First-principles data

Calculations on ScInAl2O6 (R3) with PBEsol yield a lattice parameter a of 5.110 Å, a c-axis lattice parameter of 13.25 Å, a ρ of 5.148 g/cm³, a mean nearest-neighbour distance of 1.925 Å and a mean bond length at the Al site for 6-fold coordination of 1.931 Å.

Calculations on IrCo2NiAl4 (Pmm2) with PBEsol yield a lattice parameter a of 2.893 Å, a b lattice parameter of 4.085 Å and a c-axis lattice parameter of 8.139 Å.

Calculations on SnSi3C4 (R3m) with PBE yield a lattice parameter a of 3.225 Å, a c-axis lattice parameter of 31.79 Å, a ρ of 4.367 g/cm³, a mean nearest-neighbour distance of 1.917 Å and a mean bond length at the Sn site for 4-fold coordination of 2.107 Å.

Calculations on Al2Ge2O7 (C2/c) with PBEsol yield a lattice parameter a of 7.187 Å, a b lattice parameter of 7.769 Å, a c-axis lattice parameter of 9.741 Å, a ρ of 4.060 g/cm³, a mean nearest-neighbour distance of 1.747 Å and a conventional unit cell angle β of 110.6 °. Experiment gives it a = 7.132, b = 7.741, c = 9.702 Å (diffraction structure refinement, on the paper's own axes).

Calculations on SnSi5Ge6 (P3m1) with PBE yield a lattice parameter a of 4.036 Å and a c-axis lattice parameter of 19.80 Å.

With PBE, we obtain for CuPt-ordered InAlP2 a lattice parameter a of 4.047 Å, a c-axis lattice parameter of 19.86 Å, a ρ of 3.604 g/cm³, a mean nearest-neighbour distance of 2.428 Å and a separation of the closest pair of atoms of 2.372 Å.

Calculations on Sb on the Ta site (SbTa) in TaWS2Se2 (P3m1) (sublattice concentration 1/4) with PBE+D3(BJ) yield a lattice parameter a of 3.324 Å, a c-axis lattice parameter of 12.44 Å, a ⟨d_NN⟩ (dopant site, 6-fold coordination) of 2.674 Å and a volume change per atom of 2.633 %.

Calculations on Ta on the Zr site (TaZr) in tetragonal ZrO2 (25% Ta-doped) with PBE yield a lattice parameter a of 3.623 Å, a c-axis lattice parameter of 5.253 Å, a ⟨d_NN⟩ (dopant site, 4-fold coordination) of 1.979 Å and a volume change per atom of -0.512 %.

Calculations on Mg6GaSb (Pmm2) with r2SCAN yield a lattice parameter a of 5.079 Å, a b lattice parameter of 6.163 Å and a c-axis lattice parameter of 5.512 Å.

Calculations on C substituting for B in LaRu2Al2B (P4/mmm) (12.5% C) with r2SCAN yield a lattice parameter a of 4.204 Å, a c-axis lattice parameter of 5.679 Å, a ⟨d_NN⟩ (dopant site, 4-fold coordination) of 2.046 Å and a volume change per atom of -0.400 %.

With r2SCAN, we obtain for Sn on the Ge site (SnGe) in ThGeTe (I4/mmm) (10% Sn-doped) a lattice parameter a of 4.244 Å, a c-axis lattice parameter of 18.46 Å, a ⟨d_NN⟩ (dopant site, 8-fold coordination) of 3.117 Å and a volume change per atom of 0.983 %.

Calculations on C on the N site (CN) (site 1 of 2) in beta-Si3N4 (P63/m) (sublattice concentration 1/24) with PBEsol yield a lattice parameter a of 7.670 Å, a c-axis lattice parameter of 2.906 Å, a ⟨d_NN⟩ (dopant site, 3-fold coordination) of 1.810 Å and a volume change per atom of 0.952 %.

Calculations on Ni substituting for Li in LiC6 (P6/mmm) (under -3% of biaxial strain in the (0001) plane, 1 in 6) with PBEsol yield a lattice parameter a of 4.180 Å, a c-axis lattice parameter of 3.809 Å, a ⟨d_NN⟩ (dopant site, 12-fold coordination) of 2.443 Å and a volume change per atom of 3.507 %.

Calculations on NaSnS2 (R-3m) with PBEsol yield a lattice parameter a of 3.849 Å, a c-axis lattice parameter of 20.26 Å, a ρ of 3.945 g/cm³, a mean nearest-neighbour distance of 2.752 Å and a separation of the closest pair of atoms of 2.710 Å. In the lab, it shows a = 3.69 Å.

Calculations on Mn on the W site (MnW) (site 1 of 2) in W3MoSi8 (P2/m) (sublattice concentration 1/6) with PBEsol yield a lattice parameter a of 4.492 Å, a b lattice parameter of 4.505 Å, a c-axis lattice parameter of 7.800 Å, a ⟨d_NN⟩ (dopant site, 10-fold coordination) of 2.557 Å and a volume change per atom of -1.532 %.

With PBEsol, we obtain for Bi on the Sn site (BiSn) (next to 4 Sn) in SnGe (P3m1) (sublattice concentration 1/12) a lattice parameter a of 4.340 Å, a c-axis lattice parameter of 10.72 Å, a ⟨d_NN⟩ (dopant site, 4-fold coordination) of 2.887 Å and a volume change per atom of 1.543 %.

Calculations on a sheet of HfSnS4 with PBEsol yield a lattice parameter a of 3.613 Å, a b lattice parameter of 6.343 Å, a mean nearest-neighbour distance of 2.540 Å, a thickness between the outermost atoms of 2.924 Å and a mean bond length at the S site for 3-fold coordination of 2.559 Å.

With r2SCAN, we obtain for In on the Pd site (InPd) (site 4 of 4) in Pd7Ga3 (C2/m) (14.3% In-doped) a lattice parameter a of 13.99 Å, a b lattice parameter of 4.215 Å, a c-axis lattice parameter of 5.453 Å, a ⟨d_NN⟩ (dopant site, 13-fold coordination) of 2.885 Å and a volume change per atom of 3.917 %.

With PBE, we obtain for TiO2 (anatase) a lattice parameter a of 3.802 Å, a c-axis lattice parameter of 9.698 Å, a ρ of 3.784 g/cm³, a mean nearest-neighbour distance of 1.947 Å and a separation of the closest pair of atoms of 1.947 Å. When TiO2 (I41/amd) is measured, a = 3.784, c = 9.514 Å (anatase) and the density is 3.9 g/cm³ (anatase).

Calculations on substitutional Pt (PtCo) in α-Co (P63/mmc) (4.17% Pt-doped) with PBEsol yield a lattice parameter a of 2.472 Å, a c-axis lattice parameter of 3.989 Å, a ⟨d_NN⟩ (dopant site, 12-fold coordination) of 2.509 Å and a volume change per atom of 2.178 %.

Calculations on L12 Fe3Pt (Pm-3m) with PBEsol yield a lattice parameter a of 3.667 Å, a ρ of 12.21 g/cm³, a mean nearest-neighbour distance of 2.593 Å and a separation of the closest pair of atoms of 2.593 Å. In the lab, Fe3Pt (Pm-3m) shows a = 3.73 Å (L1_2 cubic).

With r2SCAN+D3(BJ), we obtain for Se on the S site (SeS) (site 1 of 2) in 3R-WS2 (sublattice concentration 1/24) a lattice parameter a of 3.174 Å, a c-axis lattice parameter of 18.65 Å, a ⟨d_NN⟩ (dopant site, 3-fold coordination) of 2.524 Å and a volume change per atom of 0.704 %.

Calculations on SnPbSi10Ge12 (P1) with r2SCAN yield a lattice parameter a of 6.913 Å, a b lattice parameter of 8.931 Å and a c-axis lattice parameter of 9.778 Å.

Calculations on Hf on the Ti site (HfTi) (site 1 of 2) in Ti2IrPtSi4 (Pm) (with 25% hafnium and +1.5% equibiaxial strain parallel to (100) in the ordered crystal's frame) with LDA yield a lattice parameter a of 5.063 Å, a b lattice parameter of 3.988 Å, a c-axis lattice parameter of 5.664 Å, a ⟨d_NN⟩ (dopant site, 11-fold coordination) of 2.824 Å and a volume change per atom of 1.632 %.